PBEsol predicts that TiGeSe (space group P4/nmm, no. 129) has an average volume per atom of 16.6 Å³/atom.
PBEsol gives Ni8Al2P (space group Immm, no. 71) (+2.4% uniaxial strain along [100]) an average volume per atom of 11.3 Å³/atom.
PBEsol predicts that GeHfO3 (space group Pm-3m, no. 221) has an average volume per atom of 13.5 Å³/atom.
r2SCAN+D3(BJ) gives WMoS2Te2 (space group R3m) an average volume per atom of 21.5 Å³/atom.
rVV10 predicts that CO2 (space group P42/mnm) (remark: doubtful: two programs disagree under rVV10) has an average volume per atom of 14.0 Å³/atom. In experiments on CO2 (Pa-3), the volume is 14.82 Å³/atom (150 K, diffraction).
PBEsol predicts that VRh (space group P4/mmm) has an average volume per atom of 13.2 Å³/atom. Measurements on VRh (P4/mmm) find a volume of 13.58 Å³/atom (diffraction).
LDA gives Ta2Cr (space group I4/mmm, no. 139) an average volume per atom of 15.1 Å³/atom.
GFN1-xTB (tight binding) predicts that HfPt7 (space group Fm-3m, no. 225) has an average volume per atom of 18.3 Å³/atom.
AM05 predicts that NaAg3HfTe4 (space group P-43m, no. 215) has an average volume per atom of 31.8 Å³/atom.
PBEsol gives L12 UAl3 (+1.5% uniaxial strain along [001]) (remark: not the ground state) an average volume per atom of 18.9 Å³/atom. Experiment gives unstrained UAl3 (Pm-3m) a volume of 19.23 Å³/atom (diffraction).
PET-OMAD-S (machine-learned potential) predicts that TeSe (space group Fm-3m, no. 225) has an average volume per atom of 26.1 Å³/atom.
LDA predicts that Cs2AgBiBr6 double perovskite (at 4.5 GPa) has an average volume per atom of 30.0 Å³/atom.
PBEsol gives Mg6Pd2AlGa (space group Pmm2) (+0.5% uniaxial strain along [010]) an average volume per atom of 19.0 Å³/atom.
r²SCAN gives paraelectric BaAl2O4 (+2.4% uniaxial strain along [0001]) an average volume per atom of 15.1 Å³/atom. When unstrained BaAl2O4 (P6322) is measured, the volume is 14.88 Å³/atom (diffraction).
PBEsol predicts that CuGaOSe (space group P3m1, no. 156) (at 7.5 GPa) has an average volume per atom of 15.4 Å³/atom.
HSE03 predicts that Ni5Co2Sn (space group I4/mmm, no. 139) (at 10 GPa) (remark: doubtful) has an average volume per atom of 11.4 Å³/atom.
rVV10 predicts that C18H10I2N2 (space group P2_1/c, no. 14) has an average volume per atom of 11.3 Å³/atom.
PET-OMat-S (machine-learned potential) gives LaCoSiP (space group P4/nmm, no. 129) an average volume per atom of 18.8 Å³/atom.
HSE06 gives Y4PtGa3 (space group Imm2) (at 2 GPa) an average volume per atom of 23.0 Å³/atom.
PBEsol gives Sr2HfIrO6 (space group C2/m, no. 12) an average volume per atom of 12.8 Å³/atom.
PBEsol predicts that ScZr5 (space group Cm, no. 8) (at 1 GPa) has an average volume per atom of 22.3 Å³/atom.
MACE-MPA-0+D3(BJ) (machine-learned potential) predicts that CS2 (space group R-3c) (remark: doubtful: it relaxed to a cell whose proportions differ from the given one's by over 8%) has an average volume per atom of 26.1 Å³/atom.
r²SCAN gives TaNb5Mo6 (space group Immm) (+3% biaxial strain in the (100) plane) an average volume per atom of 17.2 Å³/atom.
SOGGA predicts that Bi3AsS3 (space group P2_1/m, no. 11) has an average volume per atom of 26.0 Å³/atom.